Calculated properties

Experiment gives CaBi2 (Cmcm) a volume of 30.82 Å³/atom (diffraction). CaBi2 (Cmcm) was studied in SevenNet-0 (machine-learned potential), where its V/N equals 31.6 A^3/atom.